Formula, Symmetry, System, Theory, Average volume per atom [Å^3/atom], experiment
CaNiF6, R-3, -, r2SCAN+U+rVV10, 12.3, -
CdGeIn₂N₄, "I-42m, tetragonal", -, r2SCAN meta-GGA, 14.3, -
Gd2Ni2O5, P4/mmm, -, r2SCAN meta-GGA, 11.2, -
B₄Co₃Fe, "Pm, monoclinic", -, r2SCAN meta-GGA, 7.7, -
V2MnB2, P4/mbm, -, r2SCAN meta-GGA, 9.2, -
beta-cobalt, -, no spin, r2SCAN meta-GGA, 9.9, Co (Fm-3m): volume 11.17 Å³/atom (diffraction)
Pd₄Zn₄Zr₃, "Immm, orthorhombic", no spin, r2SCAN meta-GGA, 17.1, -
Sc6Ga2N, Fm-3m, -, r2SCAN meta-GGA, 18.8, -
AlCdSSb, "Pmn2₁, orthorhombic", -, r2SCAN+rVV10, 26.8, -
HgIn₂Se₃, "C2/m, monoclinic", -, r2SCAN+rVV10, 31.2, -
tetragonal SiS2, I-42d, -, HSE06 hybrid DFT, 22.6, volume 21.34 Å³/atom (diffraction)
SrMn5Br12, C2/m, -, r2SCAN+U+rVV10, 28.3, -